Formula & Space group & System & experimental value & Method & Remark & Result \\
\hline
CeCo3B2 & P6/mmm & +2% biaxial strain in the (0001) plane & - & GAM & - & DOS near E$_F$ (about ±0.2 eV) 0.817 states/eV per atom; energy relative to the unstrained structure 7.879 meV atom⁻¹; direction-averaged in-plane stress σ$_{ip}$ (positive for tension) 5.686 GPa \\
Al1 In1 O6 W1 & P-31c, No. 163 & -2.4% (11-20) biaxial strain & - & GGA-PBEsol & - & calculated band gap E$_g$ 2.55 eV \\
C$_{14}$H$_4$Se$_{12}$ & P-1, No. 2 & - & - & LDA & - & calculated minimum direct band gap 0.887 eV \\
Cs2Al2Se3S & Pm & - & - & HSE & - & calculated band gap E$_g$ 3.92 eV \\
Li1 Na1 S4 Sc2 & P3m1, No. 156 & -3% (0001) biaxial strain & - & PET-OMAD-S (machine-learned potential) & - & energy relative to the unstrained structure 15.40 meV atom⁻¹; direction-averaged in-plane stress σ$_{ip}$ (positive for tension) -4.568 GPa \\
Al6 Co2 Ir3 Ni1 & Pm, No. 6 & - & - & PET-OMat-S (machine-learned potential) & - & heat of formation -0.77 eV per atom \\
Br1 I2 Pb1 Tl1 & Pmmm, No. 47 & 0.5 GPa & - & r²SCAN & - & directionally averaged hole effective mass (harmonic mean) 0.354 m_0 \\
InAg2SnBi & C2/m & - & - & GGA-PBEsol & - & Debye characteristic temperature from elastic data 132.2 K \\
HfTi5Sn4 & P4/m & +1.5% biaxial strain in the (001) plane, other dimensions held & - & r²SCAN & - & calculated band gap E$_g$ 0.00 eV \\
Bi2 Cl1 La1 O4 & P4/mmm, No. 123 & under biaxial strain of +1% in the (001) plane, other dimensions fixed & unstrained Bi2 Cl1 La1 O4 (P21/c): band gap 2.79 eV (powder, optical absorption edge) & HISS & - & calculated band gap E$_g$ 2.56 eV \\
Al3 B1 Ga1 P5 & R3m, No. 160 & +0.5% (10-10) biaxial strain & - & evGW0@r²SCAN & - & calculated minimum direct band gap 2.041 eV \\
Co2 Cu1 O5 Zn2 & Amm2, No. 38 & - & - & GGA-PBEsol & - & V/N 9.9 A^3/atom \\
La1 Zn4 & Cmcm, No. 63 & [001]–[100] shear strain: +1.8% & - & MACE-MPA-0 (machine-learned potential) & - & energy relative to the unstrained structure 0.781 meV atom⁻¹; shear component of the stress tensor 0.694 GPa \\
V2AlN & P63/mmc & - & - & AM05 & - & DOS near E$_F$ (about ±0.2 eV) 0.670 states/eV per atom \\
Pt10NiPd & P2/m & - & - & EAM (force field) & - & V/N 15.1 A^3/atom \\
CsTlF2 & Amm2 & - & - & GGA-PBEsol & without LO-TO splitting & highest-frequency Γ mode without LO–TO splitting 244 cm⁻¹ \\
Cr1 Sb2 Zr6 & P-62m, No. 189 & - & - & optB86b-vdW & - & V/N 21.2 A^3/atom \\
Co5 Ir2 & R-3m, No. 166 & under biaxial strain of +2.25% in the (0001) plane, other dimensions fixed & - & EV93 & - & DOS near E$_F$ (about ±0.2 eV) 1.231 states/eV per atom; spin polarization near E$_F$ -48.63 %; maximum atom-resolved spin moment 1.863 μB \\
Cu1 Hf1 Ti2 & P4/mmm, No. 123 & - & - & MS-PBEl & - & DOS near E$_F$ (about ±0.2 eV) 0.945 states/eV per atom; average electron speed at the Fermi level 2.164 10⁵ m/s \\
Al2 Co1 Ir1 & P4/mmm, No. 123 & +1% (001) biaxial strain & - & LDA & - & net magnetization 0.00 Bohr magnetons per atom \\
Zr2Rh4CoNi & Cmmm & - & - & r²SCAN & - & heat of formation -0.57 eV per atom \\
Au1 Pd4 Sb1 & R-3m, No. 166 & - & - & r²SCAN & - & V/N 19.1 A^3/atom \\
Li3 Mg1 Pd18 Re2 & I4mm, No. 107 & - & - & SevenNet-0 (machine-learned potential) & without LO-TO splitting & highest-frequency Γ mode without LO–TO splitting 314 cm⁻¹ \\
Co7 Ti3 & C2/m, No. 12 & 2.5 GPa & - & r²SCAN & - & distance from Ti to its farthest first-shell neighbor 2.820 angstrom; ΔV/V -1.088 % \\